anatase TiO2 (I41/amd) was studied in DFT-r2SCAN, where its atomic volume equals 11.4 Å3/atom. Experiment gives it a volume of 12.01 Å³/atom (diffraction).

Within r2SCAN+rVV10, K5CuSb2 (R-3m, rhombohedral) is found to have an atomic volume of 34.9 Å3/atom.

Mo7TcGe8Si8 (I4mm, tetragonal) was studied in DFT-r2SCAN, where its atomic volume equals 14.2 Å3/atom.

Ni2Al4Se (R-3m, rhombohedral) was studied in DFT-r2SCAN, where its atomic volume equals 16.6 Å3/atom.

Within DFT-r2SCAN, Ca15Ir16In8 (Pmm2, orthorhombic) (no spin) is found to have an atomic volume of 22.4 Å3/atom.

Al7TiMo8O24 (Pm, monoclinic) was studied in r2SCAN+U, where its atomic volume equals 12.1 Å3/atom.

Y2Bi4O8Te (I4/mmm, tetragonal) was studied in r2SCAN+rVV10, where its atomic volume equals 19.0 Å3/atom.

KNi4Sc16Ge4Te16 (P2/m, monoclinic) was studied in r2SCAN+rVV10, where its atomic volume equals 25.4 Å3/atom.

Mg2Cr8Ir4Pd9Ag (Pm, monoclinic) was studied in DFT-r2SCAN, where its atomic volume equals 14.6 Å3/atom.

Within r2SCAN+rVV10, KCuRh2Se4 (Cmcm, orthorhombic) is found to have an atomic volume of 20.0 Å3/atom.

RbKCaSnO4 (I-4, tetragonal) was studied in DFT-HSE06, where its atomic volume equals 19.9 Å3/atom.

Within r2SCAN+rVV10, LiMg2GaTe4 (I-42m, tetragonal) is found to have an atomic volume of 31.6 Å3/atom.